Crystal & Symmetry & System & observed & Theory & Theoretical minimum vertical band gap [eV] \\
\hline
rhombohedral Cd4ZnO5(11-20) & R3m & film thickness 3.5 Å & Cd0.8Zn0.2O (alloy, Fm-3m): optical gap 2.52 eV (film, Optical gap) & HISS & 2.978 \\
monoclinic Li2TeS3(001) & P2_1/c & film thickness 11.5 Å & bulk Li2TeS3 (P21/c): optical gap 1.95 eV (at an unstated temperature, from the optical absorption spectrum) & sX-LDA & 1.369 \\
orthorhombic MgHgS2 & Pmc2_1 & - & - & HSEsol & 2.098 \\
MgZnSi2O6 & C2/c & (001) surface, 9.9 Å film & - & HSE & 4.365 \\
rhombohedral SrIn2P2(11-20) & R-3m & film thickness 8.2 Å & - & HSEsol & 0.977 \\
tetragonal GaAl4N5 & I4/m & - & - & r²SCAN & 4.535 \\
orthorhombic In2SnTeO8(010) & Cmmm & film thickness 3.5 Å & - & HSE & 2.444 \\
trigonal CaBi2O6(11-20) & P-31m & film thickness 5.5 Å & - & SCAN+rVV10 & 1.301 \\
monoclinic InGa5Te3Se3 & Cm & - & - & HSE06+D3 & 1.783 \\
SrS3 & Aea2 & (100) surface, 6.7 Å film & - & HSE & 2.249 \\
hexagonal KZnP & P6_3/mmc & - & - & HISS & 1.983 \\
monoclinic SrCa4O5(010) & C2/m & film thickness 6.8 Å & - & HISS & 3.852 \\